Computed values

We ran r²SCAN on Mg₄STe₃ (Cm) (ε_biax = +2% in the (001) plane, all other strains zero) and found that its calculated bandgap is 2.41 eV.
We ran mBEEF on vacancy-ordered double perovskite Cs₂SnCl₆ (Fm3̄m) and found that its E_f is -1.78 eV/atom.
We ran HSEsol on Mo₆IrCu (P4/mmm) and found that its density of states N(E) averaged over approximately EF ± 0.2 eV is 0.625 states/eV per atom.
When Au₃Ag (Pmm2) is calculated with r²SCAN, the lattice parameter a is 2.919 angstrom, the cell length b is 4.803 angstrom, the c lattice constant is 4.992 angstrom, the ρ is 16.58 g/cm3, the average nearest-neighbor distance ⟨dNN⟩ is 2.889 angstrom and the distance from gold to the closest atom in its first coordination shell is 2.887 angstrom.
We ran r²SCAN on Ti₄FeNi (P4/mmm) and found that its volume is 14.2 Å³ per atom.
In experiments on unstrained Nb5Ni (Fd-3m), the volume is 16.44 Å³/atom (diffraction). We ran MACE-MPA-0 (machine-learned potential) on Nb5Ni (Cmmm) (+1% biaxial strain in the (001) plane) and found that its volume is 17.2 Å³ per atom.
When PtCl₃I (C2/m) is calculated with r²SCAN+D3(BJ), the direction-averaged hole mass mh (harmonic mean) is 1.249 mₑ, the shear modulus (VRH average) is 8.38 GPa, the Young's modulus (Voigt–Reuss–Hill average) is 22.86 GPa and the VRH Poisson's ratio is 0.363.
When ScAl2N3 (P-6m2) (+1.5% uniaxial strain along [1-100], other dimensions held) is calculated with HSE06, the calculated direct gap Eg,dir is 3.617 eV, the strain energy per atom is 2.292 meV per atom and the applied uniaxial stress (σ > 0 for tension) is 4.290 GPa.